At the optB86b-vdW level, LaPO4 (P21/c) shows a computed energy gap of 4.70 eV. As measured, it has an optical gap of 8.0 eV (host exciton creation energy near 10 K).
At the PBE0 level, ZrSe₃ (zirconium triselenide) (P2₁/m) (using the r2SCAN-rVV10 relaxed structure) shows a computed energy gap of 1.67 eV. In experiments on it, the optical gap is 1.2 eV (ZrSe3 type, optical absorption).
According to GLLB-SC, cotunnite (PbCl2) (Pnma) (on the r2SCAN+rVV10 structure) has a computed energy gap of 6.19 eV. When it is measured, the band gap is 4.86 eV (probably a direct gap, at an unstated temperature, from optical spectra, on microcrystals embedded in NaCl).
According to G0W0@r2SCAN, magnesium aluminate spinel (structure from r2SCAN relaxation) has a computed energy gap of 8.80 eV.
According to G0W0@HSE06, Ba₂YInTe₅ (Cmc2₁) (using the r2SCAN-rVV10 relaxed structure) has a computed energy gap of 1.90 eV. In the lab, Ba2YInTe5 (Cmc21) shows a band gap of 1.36 eV (powder, diffuse reflectance).
At the G0W0@r2SCAN level, rock-salt RbBr (Fm-3m) (on the r2SCAN+rVV10 structure) shows a computed energy gap of 7.41 eV. Experimentally, RbBr (Fm-3m) has a band gap of 7.2 eV.
According to HSE, wolframite indium niobate has a computed energy gap of 4.86 eV.
At the r2SCAN0 level, BaV₂O₅(SeO₃) (Pnma) (structure from r2SCAN relaxation) shows a computed energy gap of 4.20 eV. As measured, BaV2O5(SeO3) (Pnma) has a band gap of 2.13 eV (powder, UV-vis diffuse reflectance).
According to rev-vdW-DF2, K₃CdB₅O₁₀ (P2₁/c) has a computed energy gap of 3.80 eV.
At the r2SCAN0 level, KOH (potassium hydroxide) (P2₁/c) shows a computed energy gap of 6.78 eV.
According to HSE06 with spin-orbit coupling, β-lithium gallate (structure from r2SCAN relaxation) has a computed energy gap of 5.09 eV. In experiments on it, the band gap is 5.6 eV (powder, optical band gap).
At the HSE level, PdSe (P42/mbc) (on the r2SCAN structure) shows a computed energy gap of 0.92 eV. In the lab, PdSe (B34, P42/m) shows a band gap of 0.2 eV (polycrystal, thermal gap, n-type).